Ca2PdPt2Be [P21/m] was studied in r2SCAN meta-GGA, where its computed bandgap equals 0.0 eV.
Fe7O9F3 [P1] was studied in r2SCAN+U, where its average volume per atom equals 11 Å³/atom.
TaWB8 [R3m] was studied in r2SCAN meta-GGA, where its magnetic moment per atom equals 0.0 μB per atom.
cubic Hf4Ir7Si6 [Im-3m, #229] was studied in r2SCAN meta-GGA, where its magnetic moment per atom equals 0.0 μB per atom.
Within r2SCAN+U, beta-titanium trichloride is found to have a computed smallest direct gap of 1.64 eV.
Cs3NaPb4 [Pmmn] was studied in r2SCAN meta-GGA, where its magnetic moment per atom equals 0.0 μB per atom.
Within an independent-particle absorption spectrum (r2SCAN+D4, shifted to HSE06's gap), α-bismuth monoiodide (gap: HSE06, wavelength: 589, thickness: 500) is found to have a computed absorption onset relative to the band gap of 0.10 eV, a polarization-dependent absorption edge shift of 0.47 eV, an absorption coefficient at 589 nm of 10.44 per μm and a maximum theoretical power conversion efficiency (PCE) of a solar absorber layer 500 nm thick of 28.2 %.
tetragonal Mg4Sb2S [I-4m2, #119] was studied in HSE06 hybrid DFT, where its computed bandgap equals 1.8 eV.
Within G₀W₀@r2SCAN, C-type erbium disilicate (remark: 4f levels left out) is found to have a lowest direct QP gap from one-shot GW starting from r2SCAN of 7.72 eV and an energy difference between the lowest direct and fundamental quasiparticle gaps (G₀W₀, r²SCAN starting point) of 0.00 eV.
Within HSE06+D3, tetragonal BaTh2SeS4 [I4/mcm, #140] is found to have a computed bandgap of 1.5 eV.
Within r2SCAN+U, LiCo3O6 [C2/m] is found to have a computed bandgap of 1.7 eV.
hexagonal ordered K0.5Na0.5Se [P6_3/mmc, #194] was studied in r2SCAN+rVV10, where its average volume per atom equals 30 Å³/atom.
rhombohedral (H3O)NaH3IO6 [R3, #146] was studied in r2SCAN+rVV10, where its average volume per atom equals 9 Å³/atom.
Within r2SCAN meta-GGA, KTcAs [P4/nmm] is found to have a magnetic moment per atom of 0.3 μB per atom.
Within PBE+U, monoclinic CoMnO3 [C2/m, #12] is found to have a largest atom-resolved magnetic moment of 2.82 Bohr magnetons, a volume magnetization μ0M of 0.00 T, a Fermi-level spin polarization magnitude of 100 % and a lowest energy among non-FM spin configurations, referenced to FM of -46 meV per magnetic atom. Measurements on CoMnO3 (ilmenite, R-3) find a saturation magnetisation of 0.161 T (298 K).
Within the Wannier-Mott model (on r2SCAN's masses and permittivity), triclinic CaGe2O5 (remark: by the Wannier-Mott model) is found to have a computed electron–hole binding energy counted in the optical gap E_opt of 0.34 eV.
NaCaN [F-43m] was studied in r2SCAN meta-GGA, where its mass density equals 2.63 g/cc, its energy relative to competing phases equals 118 meV atom⁻¹ and its atomization energy per atom equals 3.10 eV/atom.
Within r2SCAN meta-GGA, tetragonal Pb2NiF6 [I4/mmm, #139] is found to have a magnetic moment per atom of 0.0 μB per atom.
BaCuO2 [Cmcm] was studied in r2SCAN meta-GGA, where its largest atom-resolved magnetic moment equals 0.47 Bohr magnetons, its volume magnetization μ0M equals 0.00 T and its lowest energy among non-FM spin configurations, referenced to FM equals -71.7 meV per magnetic atom.
Within r2SCAN meta-GGA, orthorhombic Ba2PdO3 [Immm, #71] is found to have a mass density of 6.78 g/cc, an energy relative to competing phases of -72 meV atom⁻¹ and an atomization energy per atom of 4.98 eV/atom.
Within DFT (PBEsol), orthorhombic NpCoB4 [Pbam, #55] (remark: the magnetic order is undecided) is found to have a magnetic moment per atom of 0.5 μB per atom.
KLaO2 [I41/amd] was studied in r2SCAN meta-GGA, where its magnetic moment per atom equals 0.0 μB per atom.
monoclinic Li2TcCl6 [C2, #5] was studied in r2SCAN meta-GGA, where its magnetic moment per atom equals 0.0 μB per atom.
Co11O16 [C2/m] was studied in r2SCAN+U, where its computed bandgap equals 0.0 eV.
alpha-MnS [Fm-3m] was studied in r2SCAN meta-GGA, where its average volume per atom equals 17 Å³/atom. Measurements on MnS (Fm-3m) find a volume of 17.82 Å³/atom (diffraction).
cubic SrPtGe [P2_13, #198] was studied in r2SCAN meta-GGA, where its magnetic moment per atom equals 0.0 μB per atom.
Within r2SCAN+rVV10, monoclinic CuNiS6 [P2/m, #10] is found to have a Fermi-level spin polarization magnitude of 15 %.
Within r2SCAN+rVV10, Mg8O7F2 [P-1] is found to have a G of 93.2 GPa and a Young's modulus (Y) of 225 GPa.
Within r2SCAN meta-GGA, SnSiP2 [R3m] is found to have a heat of formation of 0.0 eV/atom.
orthorhombic CsCuCdSe2 [Cccm, #66] was studied in r2SCAN+rVV10, where its mass density equals 5.83 g/cc and its atomization energy per atom equals 3.14 eV/atom.
Within r2SCAN+U+rVV10, monoclinic manganese(III) chloride [C2/m, #12] is found to have a largest atom-resolved magnetic moment of 3.73 Bohr magnetons, a volume magnetization μ0M of 0.00 T and a lowest energy among non-FM spin configurations, referenced to FM of -19 meV per magnetic atom.
hexagonal Hf5Ga3 [P6_3/mcm, #193] (NSP calculation) was studied in r2SCAN meta-GGA, where its G equals 72 GPa and its Young's modulus (Y) equals 183 GPa.